DFT results

With rev-vdW-DF2, we obtain for Cr incorporated on the Mo sublattice (Cr(Mo)) (site 3 of 3) in Mo₃VS₇Se in P3m1 (x_Cr = 16.7%) a density of states within about 0.4 eV of the Fermi level of 0.218 states/eV per atom, a spin polarisation near the Fermi level of -12.25 %, a net spin moment of the cell of 1.409 μB and a largest spin moment on one atom of 0.659 μB. Calculations on CsRbPtCl₆ in F4̄3m with r2SCAN yield a volume of 29 Å³/atom. Calculations on an ultrathin sheet of ordered In₀.₅Ga₀.₅S in P3̄m1 (2 monolayers) with rev-vdW-DF2 yield a computed smallest direct gap of 1.480 eV. With PBEsol, we obtain for Cu₄Al₃ in C2/m a density of states within about 0.2 eV of the Fermi level of 0.254 states/eV per atom. With PBEsol+D3(BJ), we obtain for beta-gallium selenide a volume of 24 Å³/atom. Measurements on it find a volume of 24.13 Å³/atom (diffraction). With MACE-MPA-0+D3(BJ) (machine-learned potential), we obtain for an ultrathin sheet of ordered InSe₀.₅S₀.₅ in R3m (1 ML) a cleavage energy of 0.3 J/m2. Calculations on the (100) surface of YSc₂InN₄ in I4̄m2 (t_film = 9.3 Å) with PW91 yield an electron affinity of 2.5 eV. Calculations on a neutral O vacancy in 2H-CuAlO2 in P63/mmc (under -2.4% of biaxial strain in the (0001) plane, 32-atom cell) with LDA yield a computed widest gap near the Fermi level of 1.659 eV and a computed gap between filled and empty levels of 1.659 eV. Calculations on Pt₃Si₂ in Cmcm with RPBE yield a density of states within about 0.4 eV of the Fermi level of 0.336 states/eV per atom. Calculations on an ultrathin sheet of Hf₂TiS₆ in C2/m (2 monolayers) with r2SCAN+D3(BJ) yield an electron affinity of 5.6 eV. With PBE, we obtain for the (112̄0) surface of ordered Sn₀.₅Ge₀.₅Se in R3m (t_film = 6.2 Å) a mean distance to the nearest neighbour of 2.578 Å, a distance between the film's outermost nuclei of 4.046 Å and a shortest distance between two atoms of 2.348 Å. Calculations on the (010) surface of MgCdZn₂O₄ in Amm2 (t_film = 7.9 Å) with CHGNet 0.3.0 (machine-learned potential) yield a surface energy of 1.8 J/m2. With PBE+D3(BJ), we obtain for an ultrathin sheet of indium(III) bromide in C2/m (1 ML) an ionization potential of 7.3 eV. With r2SCAN, we obtain for the (0001) surface of β-Sn3N4 in P63/m (8.6 Å film) an ionization potential of 5.9 eV. Experimentally, Sn3N4 (Fd-3m) has an ionisation energy of 5.9 eV (film). With PBE, we obtain for K₄AgAuBi₂ in C2/m a volume of 37 Å³/atom. With PET-OMat-S (machine-learned potential), we obtain for WAl₂ in Cmmm (remark: doubtful: it relaxed to a cell whose proportions differ from the given one's by over 8%) a volume of 15 Å³/atom.